Computed values

formula  space group  case  method  remark  result  expt.
MgZn3S3Te  Amm2  -  LDA  -  volume 22 Å³/atom  -
hexagonal PdBi  P63/mmc  -  PBEsol  -  volume 22 Å³/atom  volume 22.04 Å³/atom (diffraction)
AuCu  Pmmn  -  PBE  -  density of states within about 0.2 eV of the Fermi level 0.272 states/eV per atom; mean Fermi velocity 10.46 10⁵ m/s  -
SiC  Imm2  -  LDA  -  mean distance from C to its 4 nearest neighbours 1.821 Å  -
ilmenite nickel titanium trioxide (0001) surface  -  t_film = 18.1 Å  PBEsol  not the ground state  surface energy 1.5 J/m2  -
triclinic ordered ZnIn0.5Al1.5O4  P1  neutral O vacancy (site 5 of 8), 28-atom supercell  PBEsol  -  mean outward shift of the defect site's first shell of neighbours -0.086 Å; largest shift of a host atom 0.267 Å  -
SnPb3TeSSe2  -  sheet  SCAN  doubtful  electron affinity 3.1 eV  -
tetragonal RuWO4  P-421m  -  PET-OMat-S (machine-learned potential)  -  shear modulus (Hill average) 101.8 GPa; Young's modulus (Hill average) 266.8 GPa; elastic constant C11 325.0 GPa; elastic constant C12 225.3 GPa; elastic constant C13 167.6 GPa; elastic constant C33 342.2 GPa  -
TaWMoP3  P3m1  (11-20) surface, 6.5 Å film  PBEsol  -  theoretical band gap 0.0 eV  -
rhombohedral ZnSiN2 (zinc silicon nitride)  R3m  -  PBEsol  -  volume 10 Å³/atom  -
MnP-type nickel monosilicide (001) surface  Pnma  t_film = 11.3 Å  SevenNet-0 (machine-learned potential)  -  surface energy 1.4 J/m2  -
greenockite (cadmium monosulfide)  -  As dopant on a S site, 5.56% As doping, -0.8% biaxial strain in the (0001) plane  LDA  doubtful  net spin moment of the cell 0.236 μB; largest spin moment on one atom 0.103 μB  -
Au  Fm-3m  (111) surface, 7.1 Å film  PBEsol  doubtful  work function 5.4 eV  work function 5.31 eV (fcc, (111) face)
Sn2Pb5GeTe2Se6  Cm  -  rVV10  -  formation energy -0.4 eV/atom  -
orthorhombic CoRhV2Ge2 (100) surface  Pmn21  t_film = 7.4 Å  PBE  -  work function 4.4 eV  -
orthorhombic MgSiN2  Pna21  (010) surface, 13.0 Å film  PBE  -  theoretical band gap 3.0 eV  bulk MgSiN2 (wurtzite-type superstructure, orthorhombic, Pna21): band gap 5.6 eV (powder, X-ray absorption and emission spectroscopy)
vacancy-ordered double perovskite PdCs2I6  -  -  r2SCAN  -  theoretical gap between filled and empty levels 0.000 eV  -
monoclinic VNbTa2O10  Pm  -  PBEsol0  -  theoretical widest gap near the Fermi level 3.500 eV; theoretical gap between filled and empty levels 3.500 eV  -
rhombohedral ordered MgGe0.5Si0.5O3  R3  neutral Mg vacancy (site 1 of 2), 40-atom supercell  LAK  -  net spin moment of the cell 2 μB; largest spin moment on one atom 0.306 μB  -
trigonal ZnMnSe2 (11-20) surface  P3m1  t_film = 4.0 Å  LDA  -  largest spin moment on one atom 4.739 μB  -
Li2Mg3As2Se  P4/mmm  Bi substituting for Se, 1 in 4  PBEsol  -  lattice constant a 3.905 Å; lattice constant c 9.938 Å; mean distance from the doped site to its 6 nearest neighbours 2.803 Å; change in volume per atom 2.754 %  -
rhombohedral Ca2PI (11-20) surface  R-3m  t_film = 17.2 Å  PBE  -  ionization potential 3.9 eV  -
MoCoSi  F-43m  (110) surface, 7.8 Å film  r2SCAN  doubtful: it includes the strain energy of another functional's geometry  surface energy 2.0 J/m2  -
cubic PdTe2 (palladium ditelluride)  Pa-3  (001) surface plane, t_film = 13.3 Å  PBE  -  surface energy 0.2 J/m2  -